First-principles data

Task: estimate the r²SCAN result for monoclinic Ag₂GeS₃ in Cc, no. 9.
Answer: effective mass of electrons 0.16 m_0

Q: What does GGA-PBEsol give for monoclinic Li₇Mn₅O₁₂ in P2/m, no. 10 ((100) biaxial strain, ε_∥ = -3%, ε_⊥ = 0)?
A: The magnetization M is 0.5 μB per atom.

Task: estimate the MS1 result for orthorhombic BiCN₂F in Cmcm, no. 63 (remark: doubtful: it includes the strain energy of another functional's geometry).
Answer: formation energy -0.4 eV atom⁻¹

Q: What does LDA give for orthorhombic ordered Mg₀.₅Zn₀.₅O in Pmmn, no. 59 (remark: doubtful: it includes the strain energy of another functional's geometry)?
A: The formation energy is -2.3 eV atom⁻¹.

Task: estimate the PET-OMat-S+D3(BJ) (machine-learned potential) result for CdS in R3m (+3% uniaxial strain along [1-100]).
Answer: volume 25 A^3/atom
In the lab, unstrained CdS (F-43m) shows a volume of 24.81 Å³/atom (diffraction).

Q: What does r²SCAN give for rhombohedral In₄AlN₄As in R3m, no. 160 (+2.4% [0001] uniaxial strain)?
A: The σ_uniaxial (tensile > 0) is 4.661 GPa.

Task: estimate the GGA-PBEsol result for orthorhombic NbIrCo₂ in Amm2, no. 38 (-2% [010] uniaxial strain).
Answer: N(E) within ~0.2 eV of E_F 0.806 states/eV per atom, ΔE vs. the undeformed cell 6.952 meV/atom and σ_uniaxial (tensile > 0) -8.743 GPa

Q: What does optB88-vdW give for dolomite CaMgC₂O₆ in R-3, no. 148 (remark: doubtful)?
A: The hole effective mass (harmonic mean over directions) is 4.084 m_0.

Task: estimate the MACE-MPA-0 (machine-learned potential) result for orthorhombic ScNi₂Al₅ in Immm, no. 71.
Answer: volume 16 A^3/atom

Q: What does GGA-PBEsol give for Sr2Nb2O7 in Cmc21 (-3% biaxial strain in the (001) plane) (remark: doubtful: the cell isn't fully relaxed)?
A: The hole effective mass (harmonic mean over directions) is 2.346 m_0, the ΔE vs. the undeformed cell is 14.95 meV/atom and the average in-plane normal stress (+ tensile, − compressive) is -5.338 GPa.

Task: estimate the PBEsol+DMFT result for orthorhombic H₄CrO₂I₂ in Pmna, no. 53 (at a pressure of 2.5 GPa).
Answer: largest local d moment surviving at long times in the paramagnet 3.940 μ_B and maximum instantaneous local moment of a d shell 3.993 μ_B

Task: estimate the GGA-PBEsol result for Fe3Pt2Ni in C2/m (at 9 GPa).
Answer: volume 12 A^3/atom

Q: What does SevenNet-l3i5 (machine-learned potential) give for trigonal Pb₄CGe₃ in P3m1, no. 156 (remark: doubtful: it relaxed to a cell whose proportions differ from the given one's by over 8%)?
A: The G_H is 8.21 GPa, the Young's modulus (Voigt–Reuss–Hill average) is 23.16 GPa, the C11 is 51.17 GPa, the C12 is 29.82 GPa, the C13 is 41.13 GPa and the C33 is 76.28 GPa.

Q: What does r²SCAN give for tetragonal Au₁₅AgSn₄ in P4/mmm, no. 123 (cell parameters taken from Pd₁₅AgSn₄)?
A: The bulk modulus is 280 GPa.

Q: What does optB88-vdW give for Ni2Pd4Ge3 in Amm2 (+2% biaxial strain in the (001) plane)?
A: The N(E) within ~0.2 eV of E_F is 0.326 states/eV per atom.

Q: What does HSE06 give for tetragonal InGa₂AlAs₄ in I-4, no. 82?
A: The C33 is 109.3 GPa, the C44 is 53.33 GPa, the ν (Hill average) is 0.267, the empirical-model Hv is 6.289 GPa, the v_L (polycrystal) is 5.111 km s⁻¹ and the transverse wave speed c_T in a polycrystalline solid is 2.883 km s⁻¹.